Compound, Symmetry, Case, Method, Remark, Theoretical smallest direct gap [eV], lab value
ordered Sn0.125Si0.375Ge0.5, "P-4m2, no. 115", +0.8% uniaxial strain along [001], HSE06@PBE, -, 0.929, -
In2GaPAs2, "Cm, no. 8", -0.5% uniaxial strain along [001], PBEsol, doubtful: the gap is so narrow that the bands may be crossed or inverted, 0.108, -
Cs2Pb2Cl3I3, Pmmm, -, r2SCAN, -, 1.668, -
alpha-MgCl2, R-3m, +2% biaxial strain in the (0001) plane, WC, -, 5.183, unstrained MgCl2 (R-3m): band gap 9.2 eV
PbFCl-type lanthanum oxide chloride, -, "+3% biaxial strain in the (001) plane, other dimensions held", AM05, -, 4.339, -
GeBi3SbSe7, P3m1, -, rev-vdW-DF2, -, 0.163, -
ScAlN2, Pna21, -, PBE, -, 3.098, -
Na2SnWO6, "R-3, no. 148", "+1.5% biaxial strain in the (0001) plane, other dimensions held", HSE06@PBE, -, 4.681, -
CSi3O8, "P3m1, no. 156", -, HSE06@PBE, -, 7.043, -
BAlN2, "P-4m2, no. 115", -, HSE06, -, 4.402, -
barium tin oxide (BaSnO3), "P6_3/mmc, no. 194", -, rev-vdW-DF2, -, 2.431, "BaSnO3 (cubic perovskite, Pm-3m): smallest direct gap 3.57 eV (single crystal, 300 K, STEM-EELS)"
In3Al3PAs5, "Cm, no. 8", "-4.5% uniaxial strain along [001], other dimensions held", HSE06@PBE, -, 1.529, -